Simulation summary

1. AuInY₂ [#225]: DFT-PBE bulk modulus 71 GPa
2. As₂Cu₄Na [#166]: DFT-r2SCAN bulk modulus 62 GPa
3. BCoMn [#69]: DFT-r2SCAN bulk modulus 201 GPa
4. TbHTe [P-6m2]: r2SCAN+rVV10 bulk modulus 78 GPa
5. Re4OsAl3 [P4/mmm]: DFT-r2SCAN bulk modulus 265 GPa
6. CsF₇Sc₂ [#63]: r2SCAN+rVV10 bulk modulus 29 GPa
7. MgNNi₃ [#221]: DFT-r2SCAN bulk modulus 189 GPa
8. IrReSi₂ [#4]: r2SCAN+rVV10 bulk modulus 214 GPa
9. InMgNiPd [#216]: DFT-r2SCAN bulk modulus 122 GPa
10. BaSe₄Ta₂ [#35]: DFT-r2SCAN bulk modulus 69 GPa
11. IrMgRuSi [#216]: DFT-r2SCAN bulk modulus 228 GPa
12. AlO₆TaTi [#3]: DFT-r2SCAN bulk modulus 240 GPa
13. Co₂La₃N₃Si₂ [#139]: DFT-r2SCAN bulk modulus 151 GPa
14. HfRu₂Ta [#225], spin-paired calculation: DFT-PBE bulk modulus 223 GPa
15. orthorhombic cadmium diphosphide: r2SCAN+rVV10 bulk modulus 65 GPa
16. scandium(III) fluoride [#82]: DFT-r2SCAN bulk modulus 120 GPa; vs measured: ScF3 (Pm-3m): bulk modulus = 60 GPa (powder, high-pressure diffraction in silicone oil)